Simulation summary

When Te (P3121) is measured, the volume is 34.00 Å³/atom (diffraction). tellurium-I was studied in DFT (r2SCAN), where its mean atomic volume equals 36 Å³/atom.

monoclinic AlSc4N5 (space group #12) was studied in DFT (PBEsol), where its mean atomic volume equals 11 Å³/atom.

Within CHGNet 0.3.0 (machine-learned potential), SiGe7 (space group P-43m) is found to have a mean atomic volume of 23 Å³/atom.

triclinic AgNa3Ge2S6 (space group #1) was studied in DFT (r2SCAN), where its mean atomic volume equals 24 Å³/atom.

Within DFT (PBE), orthorhombic Ge2ScBi3Se4Te4 (space group #25) is found to have a mean atomic volume of 31 Å³/atom.

Within DFT (LDA), tetragonal Pb4AuCo (space group #97) is found to have a mean atomic volume of 22 Å³/atom.

monoclinic Sn3Ni3TiZrHf (space group #8) was studied in DFT (PBE), where its mean atomic volume equals 19 Å³/atom.

Within DFT (PBE), Pb3SSeTe (space group P3m1) is found to have a mean atomic volume of 31 Å³/atom.